According to PET-OMat-S (machine-learned potential), AlBN2 (P3m1) has a volume of 8.4 Å³ per atom. According to DFT-PBEsol, OsO2 (P42/mnm) (at 5 GPa) has a volume of 10.5 Å³ per atom. Experiment gives OsO2 (P42/mnm) at ambient pressure a volume of 10.75 Å³/atom (diffraction). At the rigid-ion Morse (force field) level, SnGeO4 (#109) shows a volume of 10.7 Å³ per atom. At the DFT-PBE level, HfScN2 (P4/mmm) shows a volume of 11.5 Å³ per atom. At the PET-MAD-S 1.6 (machine-learned potential) level, KCaF3 (Pm-3m) shows a volume of 17.1 Å³ per atom. According to DFT-PBEsol, fluorite-type nickel disilicide (pressurized to 6 GPa) has a volume of 12.6 Å³ per atom. Experiment gives NiSi2 (Fm-3m) at ambient pressure a volume of 13.17 Å³/atom (diffraction). At the PET-OMAD-S (machine-learned potential) level, VWC (#31) shows a volume of 11.5 Å³ per atom. At the DFT-PBEsol level, strontium (Sr) (#225) shows a volume of 51.8 Å³ per atom. In the lab, it shows a volume of 56.32 Å³/atom (diffraction). According to MS2, CuAl (#221) has a volume of 12.9 Å³ per atom. When CuAl (C2/m) is measured, the volume is 14.03 Å³/atom (diffraction). At the DFT (LDA) level, HfSnSe4 (#82) shows a volume of 28.4 Å³ per atom. At the PET-MAD-S 1.6 (machine-learned potential) level, hexagonal trisodium phosphide (#194) shows a volume of 23.1 Å³ per atom. As measured, Na3P (P63/mmc) has a volume of 23.32 Å³/atom (165 K, diffraction). According to TPSS, MgBe2N2 (#164) (-0.5% uniaxial deformation along [0001]) has a volume of 7.7 Å³ per atom. Measurements on unstrained MgBe2N2 (P-3m1) find a volume of 7.70 Å³/atom (diffraction). According to PET-OMAD-S (machine-learned potential), Ga2AlN3 (#156) (+1% biaxial strain parallel to (0001)) has a volume of 11.3 Å³ per atom. At the DFT-PBEsol level, dibarium nitride (Ba2N) (#166) (+3% biaxial strain parallel to (0001)) shows a volume of 35.0 Å³ per atom. Measurements on unstrained Ba2N (R-3m) find a volume of 35.03 Å³/atom (293 K, diffraction). According to DFT (r2SCAN), InAl2N3 (#156) has a volume of 12.1 Å³ per atom. According to DFT (r2SCAN), aluminium (Al) (#141) has a volume of 18.7 Å³ per atom. As measured, Al (Fm-3m) has a volume of 16.60 Å³/atom (diffraction). At the DFT-PBE level, Mo2AsP (P-6m2) shows a volume of 15.4 Å³ per atom. According to WC, rock-salt strontium monotelluride (#225) (+0.8% biaxial strain parallel to (001)) has a volume of 36.4 Å³ per atom. At the Stillinger-Weber (force field) level, wurtzite ZnTe (P63mc) (-1.2% biaxial strain in the (0001) plane) shows a volume of 28.0 Å³ per atom. In experiments on unstrained ZnTe (P63mc), the volume is 27.59 Å³/atom (diffraction). According to DFT-PBEsol, rutile ruthenia (pressurized to 1.5 GPa) has a volume of 10.2 Å³ per atom. In experiments on RuO2 (P42/mnm) at ambient pressure, the volume is 10.46 Å³/atom (diffraction). According to DFT (r2SCAN), zinc-blende cadmium(II) selenide (#216) has a volume of 28.9 Å³ per atom. In experiments on CdSe (P63mc), the volume is 28.05 Å³/atom (diffraction). At the DFT (LDA) level, alpha′-Ag3In shows a volume of 17.0 Å³ per atom. As measured, it has a volume of 17.79 Å³/atom (diffraction). According to DFT-PBE, Cd2ZnSe3 (#119) has a volume of 27.5 Å³ per atom. According to WC, cubic tripotassium bismuthide has a volume of 38.6 Å³ per atom. In experiments on K3Bi (P63/mmc), the volume is 45.17 Å³/atom (diffraction).